Calculated properties

The (11-20) surface of Ge3SSeTe [P3m1] (7.9 Å film) was studied in PBEsol, where its computed minimum direct band gap equals 0.879 eV.
Within HSE06@PBE, wurtzite GaP [P63mc] is found to have a computed minimum direct band gap of 2.032 eV. As measured, GaP (P63mc) has a band gap of 2.19 eV (nanostructure, film, 10 K, photoluminescence excitation).
The (010) surface of In₃AlGaAs₅ [Cm] (film thickness 6.3 Å) was studied in PBE, where its computed minimum direct band gap equals 0.577 eV.
Within HSE06@PBE, the (010) surface of CdZnO₂ [Pmc2₁] (film thickness 18.2 Å) is found to have a computed minimum direct band gap of 1.474 eV.
A nanosheet of In₂SeS [P3m1] (N = 4 layers) was studied in HSE06@PBE, where its computed minimum direct band gap equals 1.490 eV.
Within LDA (VWN), a nanosheet of MoSSe [P-3m1] (N = 4 layers) is found to have a computed minimum direct band gap of 1.617 eV.
cotunnite (PbCl₂) was studied in HSE06@PBE, where its computed minimum direct band gap equals 4.965 eV. Experimentally, it has a band gap of 4.86 eV (probably a direct gap, at an unstated temperature, from optical spectra, on microcrystals embedded in NaCl).
The (10-10) surface of Zn₂SSe [P6₃mc] (film thickness 13.4 Å) was studied in PBE0@PBE, where its computed minimum direct band gap equals 3.399 eV.
Within LDA, monoclinic LaTaO₄ is found to have a computed minimum direct band gap of 3.561 eV.
The (110) surface of rock salt NaCl [Fm-3m] (film thickness 4.0 Å) was studied in PBE, where its computed minimum direct band gap equals 4.489 eV. In experiments on bulk NaCl (cubic, Fm-3m), the band gap is 8.8 eV.
antifluorite Na₂O was studied in HSE06@PBE, where its computed minimum direct band gap equals 3.501 eV.
Within HSE06, a (110) slab of InP (~8 Å thick, outermost P replaced by Sb) is found to have a computed minimum direct band gap of 1.296 eV.
Within HSEsol, InAlZnO₄ [R3m] is found to have a computed minimum direct band gap of 3.369 eV.
A sheet of Sb2SeTe2 [R3m] (3 layers) was studied in HSEsol, where its computed minimum direct band gap equals 0.237 eV. As measured, bulk Sb2SeTe2 (alloy, R-3m) has a band gap of 0.38 eV (4.2 K, infrared transmission).
Within HSE06+D3(BJ), a nanosheet of rhombohedral Sb₂Se₃ (1 layer thick) is found to have a computed minimum direct band gap of 1.225 eV. In experiments on bulk Sb2Se3 (Pnma), the smallest direct gap is 1.22 eV.
Within HSE06@PBE, Mo₂S₂SeTe [Pm] is found to have a computed minimum direct band gap of 1.537 eV.
Within HSE03, InBNP [P3m1] is found to have a computed minimum direct band gap of 0.421 eV.
Within r2SCAN, a nanosheet of AsPTe₃ [C2/m] (N = 2 layers) is found to have a computed minimum direct band gap of 0.710 eV.
Within PBE, the (100) surface of SrCaTi₂O₆ [I-42m] (film thickness 10.8 Å) is found to have a computed minimum direct band gap of 2.651 eV.
zinc blende CuCl [F-43m] was studied in PBEsol, where its computed minimum direct band gap equals 0.541 eV. Experiment gives it a band gap of 3.43 eV (zincblende, direct, Gamma6-Gamma7).
Within PBE+D3(BJ), a nanosheet of hexagonal GaTe (N = 2 layers) is found to have a computed minimum direct band gap of 1.326 eV. When GaTe (P63/mmc) is measured, the smallest direct gap is 1.45 eV (film, optical transmission).
The (10-10) surface of w-BN [P6₃mc] (film thickness 8.8 Å) was studied in PBE, where its computed minimum direct band gap equals 4.657 eV. Experimentally, BN (hexagonal layered, P63/mmc) has a smallest direct gap of 6.36 eV (film, 300 K, photocurrent excitation spectroscopy).
Within r2SCAN, CaAl2Si2-type BaCd₂As₂ is found to have a computed minimum direct band gap of 0.657 eV. Measurements on it find a band gap of 0.73 eV (powder, photoluminescence).
The (11-20) surface of ZnSiN₂ [R3m] (film thickness 6.2 Å) was studied in PBE, where its computed minimum direct band gap equals 1.471 eV.
Within HSE06@PBE, a nanosheet of Bi₂InSbS₂Te₄ [Pm] (1 layer thick) is found to have a computed minimum direct band gap of 1.421 eV.
Within MS2, the (001) surface of scheelite-type CaMoO₄ [I4₁/a] (film thickness 11.6 Å) is found to have a computed minimum direct band gap of 3.472 eV. In the lab, bulk CaMoO4 (I41/a) shows a band gap of 4.76 eV (single crystal, optical absorption edge).
The (100) surface of LaCuOS [P4/nmm] (film thickness 5.9 Å) was studied in r2SCAN, where its computed minimum direct band gap equals 1.580 eV. When bulk LaCuOS (tetragonal layered LaCuOS-type, P4/nmm) is measured, the band gap is 3.14 eV (powder, optical absorption edge).
A nanosheet of ScBi₂SbTe₆ [Cm] (1 layer thick) was studied in PBE+D3(BJ), where its computed minimum direct band gap equals 1.248 eV.
Within PBE, PbSnSSe [R3m] is found to have a computed minimum direct band gap of 0.150 eV.
Within PBE+D3(BJ), a sheet of W2Mo2Se7Te [Pm] (1 layer) is found to have a computed minimum direct band gap of 1.467 eV.
Within r2SCAN, TiWO₅ [Pmn2₁] is found to have a computed minimum direct band gap of 2.140 eV.
The (11-20) surface of Zn₃S₂Se [P3m1] (film thickness 5.8 Å) was studied in PBEsol, where its computed minimum direct band gap equals 2.282 eV.